Calculated properties

| formula | space group | system | functional | result | experiment |
|---|---|---|---|---|---|
| In2Ga3As5 | R3m | - | r2SCAN+rVV10 | calculated band-gap energy 0.00 eV | Ga0.6In0.4As (alloy, F-43m): band gap = 0.9 eV (polycrystal, direct, n-type, extrapolated to 0 K, optical absorption) |
| w-BN | P63mc | pressure: 2 GPa | LDA | average volume per atom 5.8 Å³ per atom | BN (F-43m) at ambient pressure: volume = 5.91 Å³/atom (diffraction) |